{"formula": "Co1 Pt4 Ru2 Ti1", "sg": "P4/mmm", "xc": "r²SCAN", "remark": "not the ground state", "mean density of states in a window of roughly ±0.2 eV centred on E_F [states/eV per atom]": 0.705, "spin polarization P close to the Fermi level [%]": -7.19, "largest on-site spin moment [Bohr magnetons]": 2.300}
{"formula": "ferberite (FeWO₄)", "case": "+2.25% biaxial strain parallel to (001), zero out-of-plane strain", "xc": "LDA+U", "net spin moment [μB per atom]": 0.7}
{"formula": "Cd2 Mg1 O5 Zn2", "sg": "C222₁", "xc": "TPSS", "remark": "doubtful: it includes the strain energy of another functional's geometry", "ΔH_f [eV per atom]": -1.5}
{"formula": "Fe5 Mn2 Ni3", "sg": "P2/m", "xc": "MACE-MPA-0 (machine-learned potential)", "G_H [GPa]": 89.77, "VRH-averaged elastic modulus E [GPa]": 226.2, "Poisson's ratio (Voigt–Reuss–Hill average)": 0.260, "longitudinal wave velocity of the polycrystalline aggregate [km s⁻¹]": 5.760, "transverse sound velocity v_t of the polycrystalline aggregate [km s⁻¹]": 3.281, "Debye characteristic temperature from elastic data [K]": 484.5}
{"formula": "Pt1 S1 Se7 Sn3", "sg": "Cm", "xc": "GW (G0W0 from r2SCAN)", "calculated electronic band gap [eV]": 1.1}
{"formula": "Al5 As4 Bi2 In1", "sg": "P3m1", "case": "at the lattice parameters of InAl₅As₄Sb₂", "xc": "WC", "calculated electronic band gap [eV]": 0.0}
{"formula": "Al3 As2 In3 Sb4", "sg": "P3m1", "xc": "PET-OMat-S (machine-learned potential)", "remark": "without LO-TO splitting", "top zone-centre optical mode [cm⁻¹]": 332}
{"formula": "C₈H₁₀N₂", "sg": "P2₁/c", "case": "at 8 GPa", "xc": "PET-MAD-S 1.6+D3(BJ) (machine-learned potential)", "average volume per atom [A^3/atom]": 7, "measured": "C8H10N2 (P21/c) at ambient pressure: volume = 9.35 Å³/atom (295 K, diffraction)"}
{"formula": "TiPd2O6", "sg": "P-31m", "case": "on the lattice of ZrPd2O6", "xc": "vdW-DF", "bulk modulus [GPa]": 123}
{"formula": "C2 Ti1 Zr1", "sg": "P3̄m1", "xc": "GGA-PBEsol", "average volume per atom [A^3/atom]": 11}
{"formula": "Co2 Mo1 Pt3", "sg": "P6̄m2", "xc": "r²SCAN", "D_calc [g/cm³]": 15.71, "mean nearest-neighbour (NN) spacing [Å]": 2.649, "unit-cell edge length a [Å]": 2.749, "c-axis length [Å]": 12.91, "average distance from the Pt site to its 12 nearest neighbors [Å]": 2.712}
{"formula": "Ag7 Pb3", "sg": "C2/m", "xc": "GGA-PBEsol", "remark": "without LO-TO splitting", "top zone-centre optical mode [cm⁻¹]": 126}
{"formula": "Ag1 Nb4 Ru5", "sg": "C2/m", "xc": "GGA-PBEsol", "ΔH_f [eV per atom]": -0.1}
{"formula": "Ag5 Ca4 Sr1", "sg": "P4/mmm", "xc": "PBEsol+SOC", "mean density of states in a window of roughly ±0.2 eV centred on E_F [states/eV per atom]": 0.690}
{"formula": "Sn6H14O5", "sg": "C2", "case": "at 3 GPa", "xc": "HLE16", "electron effective mass m* [mₑ]": 0.92}
{"formula": "Co3Ir4", "sg": "I4/mmm", "xc": "MACE-MPA-0 (machine-learned potential)", "bulk modulus [GPa]": 296}
{"formula": "Mo2Ag2CoAl3", "sg": "P4mm", "xc": "r²SCAN", "bulk modulus [GPa]": 151}
{"formula": "Ge4 Mn1 Ni3 Sc2", "sg": "P4̄m2", "xc": "PBEsol+DMFT", "max. long-lived d moment (PM state) [Bohr magnetons]": 2.235, "largest instantaneous d-electron local moment [Bohr magnetons]": 2.796}
{"formula": "Mo1 O6 Ta1 Ti1", "sg": "P3̄1c", "case": "+1.5% [112̄0] uniaxial strain", "xc": "GGA-PBEsol", "net spin moment [μB per atom]": 0.3}
{"formula": "TaPtSe4", "sg": "C2/c", "xc": "PET-OMat-S (machine-learned potential)", "remark": "doubtful: it includes the strain energy of another functional's geometry", "ΔH_f [eV per atom]": -0.5}
{"formula": "Al1 Co4 In1 Zr4", "sg": "C2/m", "xc": "MACE-MPA-0 (machine-learned potential)", "remark": "without LO-TO splitting", "top zone-centre optical mode [cm⁻¹]": 336}
{"formula": "Ag2 Co1", "sg": "I4/mmm", "xc": "GGA-PBEsol", "mean density of states in a window of roughly ±0.2 eV centred on E_F [states/eV per atom]": 1.063, "⟨v_F⟩ [10⁵ m/s]": 2.928, "spin polarization P close to the Fermi level [%]": -74.61, "largest on-site spin moment [Bohr magnetons]": 1.742}
{"formula": "Ga1 Pb1 Pt10", "sg": "Pmmm", "xc": "r²SCAN", "mean density of states in a window of roughly ±0.4 eV centred on E_F [states/eV per atom]": 0.767, "G_H [GPa]": 47.47, "VRH-averaged elastic modulus E [GPa]": 133.1, "Poisson's ratio (Voigt–Reuss–Hill average)": 0.402, "longitudinal wave velocity of the polycrystalline aggregate [km s⁻¹]": 3.850, "transverse sound velocity v_t of the polycrystalline aggregate [km s⁻¹]": 1.560}
{"formula": "Co3 Ge1 Ti2", "sg": "P6₃/mmc", "xc": "AM05", "remark": "doubtful: it includes the strain energy of another functional's geometry", "ΔH_f [eV per atom]": -0.5}
{"formula": "Mo2 S8 Zr1", "sg": "P3̄m1", "xc": "HSE06+D3(BJ)", "calculated lowest direct band-gap energy E_dir [eV]": 1.089}
{"formula": "Pt8 Ta1", "sg": "I4/mmm", "xc": "r²SCAN", "average volume per atom [A^3/atom]": 15}
{"formula": "Hg1 Mg2 S2 Te1", "sg": "P3m1", "case": "-0.5% [0001] uniaxial strain", "xc": "HSE", "calculated lowest direct band-gap energy E_dir [eV]": 0.401, "strain energy per atom [meV atom⁻¹]": 0.143, "tension-positive uniaxial stress [GPa]": -0.317}
{"formula": "FeCoPtNi", "sg": "Pmmm", "case": "-0.5% biaxial strain in the (001) plane", "xc": "EAM (force field)", "average volume per atom [A^3/atom]": 12}
{"formula": "La3Ru2NiSn3", "sg": "P-62m", "xc": "LDA", "average volume per atom [A^3/atom]": 21}
{"formula": "Ni1 S2", "sg": "P6₃mc", "case": "-1.2% [112̄0] uniaxial strain", "xc": "r2SCAN-L", "mean density of states in a window of roughly ±0.2 eV centred on E_F [states/eV per atom]": 0.323}
{"formula": "At1 C1 N1", "sg": "R3m", "xc": "rVV10", "remark": "without LO-TO splitting", "top zone-centre optical mode [cm⁻¹]": 2142}
{"formula": "Ti10ON", "sg": "P-1", "case": "-1% uniaxial strain along [001]", "xc": "GGA-PBEsol", "average volume per atom [A^3/atom]": 14}